According to PBE, wurtzite InAs (space group P63mc) (+2% biaxial strain in the (0001) plane, other dimensions held) has an energy relative to the unstrained cell of 8.248 meV/atom and a mean in-plane stress, positive in tension of 2.149 GPa.
At the vdW-DF level, O5RuW (space group Amm2, #38) shows an energy of formation of -1.74 eV/atom.
At the SCAN level, ordered InP0.2Sb0.8 (space group R3m, #160) (remark: doubtful: it includes the strain energy of another functional's geometry) shows an energy of formation of -0.16 eV/atom.
According to BLYP+D3, PbSeTeZn (space group Pmm2, #25) has an energy of formation of -0.46 eV/atom.
According to PBE, Au2CoCuPd2 (space group Pm, #6) (-1% equibiaxial strain in (001)) has a net moment of 0.37 μB/atom.
At the PET-OMat-S (machine-learned potential) level, alpha-cristobalite GeO2 (space group P41212, #92) (+2.4% (001) biaxial strain, out-of-plane dimension fixed) (remark: without LO-TO splitting) shows a top optical phonon of 895 cm-1. In experiments on unstrained GeO2 (rutile-type, P42/mnm), the highest zone-centre phonon is 873 cm⁻¹ (300 K, micro-Raman spectroscopy).
According to r²SCAN, HgZn3S4 (space group P3m1) (+3.38% shear strain between [1-100] and [11-20]) has a hole mass (harmonic mean over directions) of 0.593 m_e, an energy relative to the unstrained cell of 2.005 meV/atom and a shear stress of 0.897 GPa.
According to PBE, Cd2MgS2Se (space group P3m1, #156) has a shear modulus (Hill average) of 17.06 GPa, a Young's modulus (Hill average) of 46.01 GPa, an elastic constant C11 of 78.74 GPa, an elastic constant C12 of 38.99 GPa and an elastic constant C13 of 33.98 GPa.
At the MACE-MPA-0 (machine-learned potential) level, HgLi2O6Si2 (space group R-3, #148) shows an energy of formation of -1.98 eV/atom.
At the SCAN level, ordered Ga0.5Al0.5 (space group Pm-3m, #221) shows an energy of formation of 0.06 eV/atom.
At the r²SCAN level, CoNi2Si6 (space group P-3m1, #164) ([1-100]–[0001] shear strain: +4.5%) shows a density of states within about 0.2 eV of the Fermi level of 0.176 states/eV per atom.
At the MACE-MPA-0 (machine-learned potential) level, AgCaLaO6Te (space group F-43m, #216) shows a volume of 14.4 Å³/atom.
According to PET-OMat-S (machine-learned potential), N2NbRu (space group P-6, #174) (at 6 GPa) has a volume of 11.0 Å³/atom.
At the PBE+D3(BJ) level, ordered SnS0.5Se1.5 (space group P-3m1, #164) (at 0.5 GPa) shows a hole mass (harmonic mean over directions) of 0.565 m_e.
According to PBEsol, Al2GaInO6 (space group P-3m1, #164) has an energy of formation of -2.42 eV/atom.
At the PBEsol level, Ge3Hf3N8 (space group R3, #146) shows a computed band gap of 1.18 eV.
At the PBE level, CuNi2Sn (space group R3m, #160) shows a computed band gap of 0.00 eV.
At the PBE level, AlCu2GaO4 (space group P2/m, #10) shows a mean electron mass of 0.52 m_e.
At the non-SCC DFTB (tight binding) level, 4H-CSi shows a lowest optical phonon at the zone centre (negative if imaginary) of 202.7 cm⁻¹.
According to PBE+D3(BJ), VPtTe4 (space group C2/m) (-0.75% uniaxial strain along [001]) has a density of states within about 0.2 eV of the Fermi level of 0.554 states/eV per atom, a spin polarisation near the Fermi level of 44.08 %, a largest spin moment on one atom of 1.448 μB, an energy relative to the unstrained cell of 0.250 meV/atom and a uniaxial stress, positive in tension of -0.396 GPa.
According to r²SCAN, CuH2KO2 (space group C2, #5) (remark: doubtful: it includes the strain energy of another functional's geometry) has an energy of formation of -1.03 eV/atom.
According to PBE, AgTi2 (space group I4/mmm, #139) (lattice fixed to that of Zr2Ag) has a mean Fermi velocity of 2.923 10⁵ m/s.
According to PBEsol, tetragonal perovskite BaO3Ti (+1% equibiaxial strain in (001)) has an energy relative to the unstrained cell of 2.215 meV/atom and a mean in-plane stress, positive in tension of 2.979 GPa.
According to r²SCAN, KO6ScTi2 (space group Amm2, #38) (at 10 GPa) has a volume of 11.1 Å³/atom.